Simulation summary

Compound  Symmetry  System  Theory  V/N [Å³ per atom]  measured
LaAl3  Pm-3m  no spin  r²SCAN+rVV10  21.7  -
PdPtS₂  P4₂/m, No. 84  -  r2SCAN  17.4  -
CsPtPb  P2₁/m, No. 11  -  PBEsol  34.4  -
Ca₃Zn₂As₂H₄  I4/mmm, No. 139  -  r2SCAN  15.9  -
VClOF₆  Pm, No. 6  -  r²SCAN+D4  15.0  -
Cs2NbO3Cl  P4mm  -  r²SCAN+rVV10  22.0  -
rhombohedral potassium iodate  R3m, No. 160  -  r²SCAN+rVV10  17.2  KIO3 (P1): volume = 17.78 Å³/atom (diffraction)
CaTc2Si2C  P4/mmm  -  PBE  15.2  -
Tl3NbO4  P63  -  r2SCAN  24.6  -
MgB₂C₂  Cmce, No. 64  -  HSE06  9.5  -
LiSn₂As₂  R-3m, No. 166  -  r²SCAN+rVV10  23.3  -
La₂MgBe₂Si₄  Cmmm, No. 65  -  PBEsol  20.2  -
ordered IrGe₀.₅Si₀.₅  Pmc2₁, No. 26  -  r2SCAN  14.9  -
KAuC3  P-3m1  -  r²SCAN+rVV10  16.6  -
YTc₃B₂  P6/mmm, No. 191  -  r2SCAN  13.8  -
TiNbMoB₂  Pmc2₁, No. 26  -  r2SCAN  11.8  -
YSn₃Te₄  Pm-3m, No. 221  -  r2SCAN  31.9  -
K₂P₂O₅  P-1, No. 2  -  r2SCAN  17.0  -
iodic anhydride (I₂O₅)  C2, No. 5  -  r2SCAN  15.2  -
K7Na3Cl10  R-3m  -  r2SCAN  28.2  -
YPoSe  Immm, No. 71  -  r²SCAN+rVV10  29.2  -
Ca₅AsCl₇  R-3m, No. 166  -  r2SCAN  29.3  -
GeCl2  Pnma  -  r²SCAN+rVV10  24.8  -
TlNi₂S₃  Cmcm, No. 63  -  r²SCAN+rVV10  19.1  -
AlReO5  Cc  -  r2SCAN  13.4  -
BaNi₂Ge  P6₃/mmc, No. 194  -  r2SCAN  20.5  -
Ba₂NdSbO₆  R-3, No. 148  -  r2SCAN  15.8  Ba2NdSbO6 (Fm-3m): volume = 15.59 Å³/atom (diffraction)
cuprous tetrachloroaluminate (CuAlCl₄)  P-42c, No. 112  -  r²SCAN+rVV10  23.4  CuAlCl4 (Pna21): volume = 25.06 Å³/atom (293 K, diffraction)
chalcopyrite cadmium germanium diphosphide  I-42d, No. 122  -  HSE06  22.5  volume = 22.15 Å³/atom (diffraction)
BS  P42/m  -  r²SCAN+rVV10  13.0  -
InGaS₃  P3m1, No. 156  -  r²SCAN+rVV10  22.0  -
LiMo₂Te₄F  P6₃/mmc, No. 194  -  r²SCAN+rVV10  22.7  -